Calculated properties

Experiment gives CaSe (Fm-3m) at ambient pressure a band gap of 3.85 eV.
Q: What does GW (G0W0@PBE) give for NaCl-type calcium selenide (at 6 GPa)?
A: The calculated band gap is 3.22 eV.

Experimentally, ScB2 (P6/mmm) has a volume of 10.08 Å³/atom (diffraction).
Task: estimate the GGA-PBEsol result for AlB2-type ScB2 [P6/mmm].
Answer: cell volume per atom 9.8 Å3/atom

Q: What does rSCAN give for cubic Na$_4$H$_3$Cl [Pm$\bar{3}$m, No. 221]?
A: The calculated band gap is 3.88 eV.

Q: What does SCAN give for trigonal NbVB [P3m1, No. 156]?
A: The heat of formation is -0.23 eV per atom.

Task: estimate the HSE06@PBE result for YGaN2 [P-4m2] (-0.75% biaxial strain in the (110) plane).
Answer: calculated direct gap E$_g$,dir 2.966 eV

Q: What does r²SCAN give for TaGa3 [I4/mmm] (on the lattice of TaAl3)?
A: The calculated band gap is 0.00 eV.

Task: estimate the HSEsol result for NaNCO [R3m] (+2.4% biaxial strain in the (0001) plane).
Answer: calculated direct gap E$_g$,dir 6.043 eV

Task: estimate the PET-OMAD-S (machine-learned potential) result for chalcopyrite silver aluminum sulfide [I$\bar{4}$2d, No. 122].
Answer: single-crystal elastic constant C44 20.34 GPa, Poisson's ratio ν$_H$ in the Hill approximation 0.380, polycrystalline longitudinal sound velocity 4.905 km s⁻¹, polycrystalline shear wave velocity 2.155 km s⁻¹ and elastic-constant Debye temperature T$_D$ 263.8 K

Task: estimate the SCAN result for hcp titanium (at 15 GPa).
Answer: N(E) within ~0.2 eV of E$_F$ 0.838 states/eV per atom and average band velocity magnitude at E$_F$ 3.173 10⁵ m/s

Q: What does GGA-PBEsol give for MgGeN2 [R-3m]?
A: The elastic-constant Debye temperature T$_D$ is 819.6 K.

Task: estimate the r²SCAN result for LaCu2 [P6/mmm] (at 10 GPa).
Answer: N(E) within ~0.2 eV of E$_F$ 0.564 states/eV per atom, average band velocity magnitude at E$_F$ 5.673 10⁵ m/s, unscreened plasma energy averaged over polarisation directions 5.559 eV, ab-plane unscreened plasma frequency 5.897 eV, intraband plasma energy for polarisation parallel to the c axis 4.812 eV and mean ρ$_0$ × λ over crystal directions 10.52 10⁻¹⁶ Ω m²

Task: estimate the PET-OMAD-S (machine-learned potential) result for cubic Ir$_3$RhAl$_4$ [Im$\bar{3}$m, No. 229].
Answer: cell volume per atom 13.3 Å3/atom

Task: estimate the AM05 result for epsilon-titanium hydride [I4/mmm, No. 139] (at 9 GPa).
Answer: N(E) within ~0.2 eV of E$_F$ 0.308 states/eV per atom

Task: estimate the r²SCAN result for trigonal Nb$_2$CN [P3m1, No. 156].
Answer: product of resistivity and electron mean free path in the ab plane 13.08 10⁻¹⁶ Ω m² and product of resistivity and electron mean free path along the c direction 6.245 10⁻¹⁶ Ω m²

Q: What does LDA give for rhombohedral aluminum hydride (AlH$_3$) [R$\bar{3}$c, No. 167] (+1% biaxial strain in the (10-10) plane)?
A: The E$_{strained}$ − E$_{unstrained}$ is 0.208 meV per atom and the mean biaxial stress (tension positive) is 1.283 GPa.

Task: estimate the LDA result for tetragonal NbRh$_2$Al [P4/mmm, No. 123].
Answer: heat of formation -0.79 eV per atom

Task: estimate the LDA result for Al2AsSb [P-4m2].
Answer: heat of formation -0.28 eV per atom

Q: What does PET-MAD-S 1.6 (machine-learned potential) give for hexagonal TiWRuC [P$\bar{6}$m2, No. 187]?
A: The single-crystal elastic constant C44 is 64.60 GPa, the Poisson's ratio ν$_H$ in the Hill approximation is 0.321, the polycrystalline longitudinal sound velocity is 5.879 km s⁻¹, the polycrystalline shear wave velocity is 3.022 km s⁻¹ and the elastic-constant Debye temperature T$_D$ is 432.6 K.

Measurements on CsCdCl3 (P63/mmc) find an optical gap of 4.75 eV (optical absorption).
Task: estimate the PBE0 result for cubic cesium cadmium chloride [Pm$\bar{3}$m, No. 221].
Answer: calculated direct gap E$_g$,dir 4.074 eV

Task: estimate the PBE+D3 result for monoclinic ordered CdTe$_{0.75}$S$_{0.25}$ [Cm, No. 8].
Answer: CBM effective mass 0.07 m_0

As measured, CaIrSi3 (I4mm) has a Debye temperature of 314 K (noncentrosymmetric tetragonal, CeIrSi3 structure type, single crystal, calorimetric, specific heat).
Task: estimate the PET-OMAD-S (machine-learned potential) result for tetragonal CaIrSi$_3$ [I4mm, No. 107].
Answer: single-crystal elastic constant C44 45.83 GPa, Poisson's ratio ν$_H$ in the Hill approximation 0.351, polycrystalline longitudinal sound velocity 5.047 km s⁻¹, polycrystalline shear wave velocity 2.415 km s⁻¹ and elastic-constant Debye temperature T$_D$ 313.9 K

Task: estimate the GGA-PBEsol result for HfWC2 [P-3m1] (on the lattice of HfTaC2).
Answer: avg. NN distance r$_{NN}$ 2.274 Å and average distance from the W site to its 6 nearest neighbors 2.242 Å

Q: What does GGA-PBEsol give for tetragonal Sc$_2$InN$_3$ [I4/mmm, No. 139]?
A: The Hill shear modulus is 132.4 GPa, the Hill-averaged Young's modulus is 325.3 GPa, the single-crystal elastic constant C11 is 400.9 GPa, the single-crystal elastic constant C12 is 84.38 GPa and the single-crystal elastic constant C13 is 122.9 GPa.

Q: What does GGA-PBE give for cubic K$_3$AgCl$_4$ [Pm$\bar{3}$m, No. 221]?
A: The bulk modulus B is 21 GPa.

Q: What does LDA give for CuAu-ordered GaAlN2 [P-4m2] (+2.4% biaxial strain in the (001) plane)?
A: The calculated direct gap E$_g$,dir is 2.937 eV.

Q: What does r²SCAN give for tetragonal TiRuPtSi$_2$ [I$\bar{4}$m2, No. 119] (on the lattice of ZrRuPtSi2)?
A: The product of resistivity and electron mean free path along the c direction is 9.377 10⁻¹⁶ Ω m².

Q: What does GW (G0W0@PBE) give for rocksalt calcium telluride (-2% biaxial strain in the (111) plane)?
A: The calculated direct gap E$_g$,dir is 3.784 eV.

Q: What does GGA-PBEsol give for cubic Ti$_4$C$_3$N [Pm$\bar{3}$m, No. 221]?
A: The polycrystalline longitudinal sound velocity is 10.38 km s⁻¹, the polycrystalline shear wave velocity is 6.354 km s⁻¹ and the elastic-constant Debye temperature T$_D$ is 978.5 K.

In experiments on ZnS (P63mc), the shear modulus is 33.3 GPa (single crystal), the Young's modulus is 87.3 GPa (single crystal), the C11 is 122 GPa (single crystal, ultrasonic), the C12 is 59 GPa (single crystal, ultrasonic), the C13 is 50.9 GPa and the C33 is 140.8 GPa.
Q: What does PET-OMAD-S (machine-learned potential) give for wurtzite ZnS [P63mc]?
A: The Hill shear modulus is 35.03 GPa, the Hill-averaged Young's modulus is 91.01 GPa, the single-crystal elastic constant C11 is 125.5 GPa, the single-crystal elastic constant C12 is 56.34 GPa, the single-crystal elastic constant C13 is 42.44 GPa and the single-crystal elastic constant C33 is 145.3 GPa.

Q: What does r²SCAN give for tetragonal TiMo$_3$ [P4/mmm, No. 123]?
A: The cell volume per atom is 15.6 Å3/atom.

Experiment gives C (graphite, P63/mmc) at ambient pressure a bulk modulus of 34.8 GPa.
Q: What does rev-vdW-DF2 give for hexagonal graphite (carbon) (at 8 GPa)?
A: The bulk modulus B is 221 GPa.

Task: estimate the GGA-PBE result for rocksalt cesium fluoride (at 2 GPa).
Answer: CBM effective mass 0.41 m_0